First-principles data

When tetragonal hafnium diselenide (HfSe2) (space group P4_2/nmc, No. 137) (pressurized to 0.5 GPa) is calculated with HSE06, the calculated smallest direct gap is 0.913 eV. Experimentally, HfSe2 (1T, P-3m1) at ambient pressure has a smallest direct gap of 2.02 eV (reflectivity).

When monoclinic Pd3Ni3GeSi2 (space group Pm, No. 6) is calculated with PBEsol, the shortest Ni–X distance (X in the first shell) is 2.277 angstrom and the longest center-to-vertex distance in the Ni coordination polyhedron is 2.829 angstrom.

When aluminum nitride (AlN) is calculated with SCAN, the cell volume per atom is 10.4 A^3/atom. Experimentally, it has a volume of 10.43 Å³/atom (diffraction).

We ran PBE on rock-salt ZnO (space group Fm-3m) (started as C2/c) and found that its cell volume per atom is 10.1 A^3/atom. In experiments on ZnO (P63mc), the volume is 11.90 Å³/atom (293 K, diffraction).

We ran PBE on orthorhombic PrCo8P5 (space group Pmmn, No. 59) and found that its cell volume per atom is 12.2 A^3/atom.

When hexagonal scandium chloride (ScCl3) (space group P6_3/m, No. 176) is calculated with HSE03, the calculated VBM–CBM gap is 4.34 eV.

We ran r2SCAN+rVV10 on orthorhombic SiCO4 (space group Cmmm, No. 65) and found that its lowest optical phonon frequency at Γ (imaginary shown as negative) is -712.4 1/cm.

We ran SevenNet-0 (machine-learned potential) on KMnH3 (space group Pm-3m) and found that its cell volume per atom is 11.4 A^3/atom.

We ran MACE-MPA-0 (machine-learned potential) on pyrochlore lutetium stannate and found that its cell volume per atom is 12.5 A^3/atom.

When cubic nickel disilicide (NiSi2) (space group Fm-3m, No. 225) is calculated with r2SCAN, the ΔE_f is -0.35 eV atom⁻¹. In the lab, NiSi2 (Fm-3m) shows a formation enthalpy of -94.2 kJ/mol, or -0.325 eV/atom (298 K).

We ran MACE-MPA-0 (machine-learned potential) on AgCu4NiSn2 (space group Pm) and found that its bulk elastic modulus is 107 GPa.

When orthorhombic Pt2GeSi (space group Pmma, No. 51) ((001)-plane biaxial strain: -1%) is calculated with r2SCAN, the mean in-plane stress (negative in compression) is -2.565 GPa.

We ran PET-MAD-S 1.6 (machine-learned potential) on trigonal tellurium (space group P3_121, No. 152) (+1% biaxial strain parallel to (0001), zero out-of-plane strain) (remark: without LO-TO splitting) and found that its highest Γ-point phonon frequency is 139 1/cm. Experiment gives unstrained Te (P3221) a highest zone-centre phonon of 142 cm⁻¹ (Raman).

When LiAsF6 (space group R-3) (-1.6% biaxial strain in the (0001) plane) is calculated with PBEsol (remark: doubtful: two programs disagree under PBEsol), the cell volume per atom is 11.9 A^3/atom.

When monoclinic Ru2PS2Br (space group P2_1, No. 4) (+2.25% biaxial strain parallel to (001), zero out-of-plane strain) is calculated with LDA, the mean nearest-neighbour distance is 2.273 angstrom, the shortest Br–X distance (X in the first shell) is 2.483 angstrom and the longest center-to-vertex distance in the Br coordination polyhedron is 2.725 angstrom.

When monoclinic InGaPAs (space group Pm, No. 6) ((100)-plane biaxial strain: +1.5%) is calculated with HSE06@PBE, the calculated smallest direct gap is 0.824 eV.

When C (space group Fd-3m) (+1% biaxial strain in the (111) plane, other dimensions held) is calculated with r2SCAN+D3(BJ), the lowest optical phonon frequency at Γ (imaginary shown as negative) is 1297 1/cm.

When cubic PtIrSi (space group F-43m, No. 216) is calculated with MACE-MPA-0 (machine-learned potential), the ΔE_f is -0.03 eV atom⁻¹.

We ran PBEsol on SrIr2 (space group Fd-3m) and found that its electronic DOS in a window of about ±0.2 eV centered on the Fermi energy is 1.020 states/eV per atom.

When hexagonal SbNbS4 (space group P-6m2, No. 187) is calculated with r2SCAN+rVV10, the electronic DOS in a window of about ±0.2 eV centered on the Fermi energy is 0.694 states/eV per atom.

We ran MACE-MPA-0 (machine-learned potential) on trigonal Zn2SSe (space group P3m1, No. 156) ((0001)-plane biaxial strain: +0.75%) and found that its ΔE vs. the undeformed cell is 0.991 meV per atom and its mean in-plane stress (negative in compression) is 0.949 GPa.

We ran HSE06@PBE on wurtzite boron phosphide ((0001)-plane biaxial strain: -1%) and found that its calculated smallest direct gap is 3.668 eV. In experiments on BP (F-43m), the smallest direct gap is 4.25 eV (film, photo- and electroreflectance).

We ran PBE on trigonal Co10BGe6 (space group P-31m, No. 162) and found that its maximum local spin moment is 0.640 μB.

When orthorhombic Pd3Ag3Sn2 (space group Pmm2, No. 25) is calculated with SevenNet-l3i5 (machine-learned potential), the ΔE_f is -0.29 eV atom⁻¹.

We ran CHGNet 0.3.0 (machine-learned potential) on CaTi2GeO6 (space group Fm-3m) and found that its cell volume per atom is 11.6 A^3/atom.

We ran SevenNet-0 (machine-learned potential) on monoclinic Mg4Se3Te (space group Cm, No. 8) and found that its ΔE_f is -1.15 eV atom⁻¹.

We ran WC on tetragonal KCdSb (space group P4/nmm, No. 129) ((001)-plane biaxial strain: +3%) and found that its cell volume per atom is 32.3 A^3/atom.

We ran PBE on tetragonal Mo6PtAl (space group P-4m2, No. 115) and found that its electronic DOS in a window of about ±0.4 eV centered on the Fermi energy is 0.746 states/eV per atom.

We ran PBE on Cs2NiF6 (space group Fm-3m) and found that its calculated smallest direct gap is 1.902 eV.

When AgSbSe2 (space group R-3m) (on the lattice of AgAsSe2) is calculated with PBE, the electronic DOS in a window of about ±0.2 eV centered on the Fermi energy is 0.189 states/eV per atom and the mean magnitude of the group velocity on the Fermi surface is 6.090 10⁵ m/s.

We ran PBEsol0 on tetragonal AgAuHgSiSe4 (space group I-4, No. 82) (remark: doubtful: the run may have ended in a false, metastable or unconverged electronic or spin state) and found that its calculated VBM–CBM gap is 0.36 eV.

We ran PBEsol on HgBi2TiO6 (space group P4mm) (at 2 GPa) and found that its calculated smallest direct gap is 2.025 eV.